DFT results

Q: What does MACE-MPA-0 (machine-learned potential) give for ZnPSe (No. 31)?
A: The volume is 20.5 Å³ per atom.

Task: estimate the HSE result for La₂CuPtAu₂Ge₄ (No. 21).
Answer: volume 19.8 Å³ per atom

Task: estimate the rSCAN result for Ba₂AlAu (No. 156).
Answer: volume 42.0 Å³ per atom

Q: What does GGA-PBEsol give for HgSe (No. 59)?
A: The volume is 31.5 Å³ per atom.
In experiments on HgSe (F-43m), the volume is 27.98 Å³/atom (diffraction).

Task: estimate the PET-MAD-S 1.6 (machine-learned potential) result for Mg₃ZrRh₄ (No. 166).
Answer: volume 15.4 Å³ per atom

Task: estimate the PET-MAD-S 1.6 (machine-learned potential) result for TaRu₂Si (No. 123).
Answer: volume 14.0 Å³ per atom

Task: estimate the PBEsol+D3 result for Ca2Zn3STe4 (R3m).
Answer: volume 30.7 Å³ per atom

Q: What does GFN1-xTB (tight binding) give for Ge2Si (I-4m2)?
A: The volume is 23.5 Å³ per atom.

Q: What does LDA+U give for HgO (P63mc)?
A: The volume is 16.8 Å³ per atom.
As measured, HgO (Imm2) has a volume of 16.13 Å³/atom (diffraction).

Q: What does r2SCAN+D3(BJ) give for AuPSeS (No. 1)?
A: The volume is 22.7 Å³ per atom.

Task: estimate the HSE result for LaGa₆Al (No. 123).
Answer: volume 20.3 Å³ per atom

Task: estimate the rMS-RPBEl result for Cs₂PtC₂ (No. 164).
Answer: volume 31.4 Å³ per atom
Experimentally, it has a volume of 28.71 Å³/atom (diffraction).

Task: estimate the r2SCAN+rVV10 result for Hf₂TaIrO₈ (No. 35).
Answer: volume 11.9 Å³ per atom

Q: What does EAM (force field) give for AgAl₄ (No. 87)?
A: The volume is 16.7 Å³ per atom.

Task: estimate the HISS result for Ge₂O (No. 164).
Answer: volume 14.5 Å³ per atom

Task: estimate the HSE result for NaHf2N3 (P-3m1).
Answer: volume 12.6 Å³ per atom

Q: What does r²SCAN give for MgZrFe₄ (No. 216)?
A: The volume is 14.4 Å³ per atom.

Q: What does r²SCAN give for In2TaNbO8 (P2) (+0.75% biaxial strain in the (010) plane)?
A: The volume is 12.2 Å³ per atom.

Task: estimate the HSE result for Ti₅Pt₃ (No. 65).
Answer: volume 15.7 Å³ per atom

Q: What does r²SCAN give for TaTi₃CN (No. 44)?
A: The volume is 13.2 Å³ per atom.

Task: estimate the r²SCAN result for In₃GaAs₂Sb₂ (No. 25).
Answer: volume 30.2 Å³ per atom

Q: What does GGA-PBEsol give for Ta₂Pd₃Ru₃Si₄ (No. 139)?
A: The volume is 13.8 Å³ per atom.

Task: estimate the BLYP result for rhombohedral Al₄C₃ (No. 166).
Answer: volume 11.9 Å³ per atom
Measurements on Al4C3 (R-3m) find a volume of 11.42 Å³/atom (diffraction).

Q: What does LDA give for BaSrPtGa (No. 160) (remark: doubtful: it relaxed to a cell whose proportions differ from the given one's by over 8%)?
A: The volume is 32.1 Å³ per atom.

Task: estimate the r2SCAN+rVV10+SOC result for Ta₂NbRu₆Pt₃ (No. 12) (at 6 GPa).
Answer: volume 14.3 Å³ per atom

Task: estimate the HSE result for YZnGa₂ (No. 123).
Answer: volume 19.0 Å³ per atom

Q: What does HSE give for CsTlLi₂Sn₂S₄ (No. 8) (remark: doubtful: it relaxed to a cell whose proportions differ from the given one's by over 8%)?
A: The volume is 29.0 Å³ per atom.

Task: estimate the vdW-DF3-opt2 result for Sn₃NO₄F₃ (No. 146).
Answer: volume 17.2 Å³ per atom

Task: estimate the GGA-PBEsol result for Nb₂MoAu (No. 123).
Answer: volume 16.8 Å³ per atom

Q: What does GFN1-xTB (tight binding) give for Ga5P2As3 (I-4m2)?
A: The volume is 23.4 Å³ per atom.

Q: What does GGA-PBEsol give for Mg2ZnO3 (Immm) (+0.8% uniaxial strain along [001])?
A: The volume is 9.5 Å³ per atom.

Task: estimate the GGA-PBEsol result for Ca₄CuAu₃Ga₂ (No. 8).
Answer: volume 21.8 Å³ per atom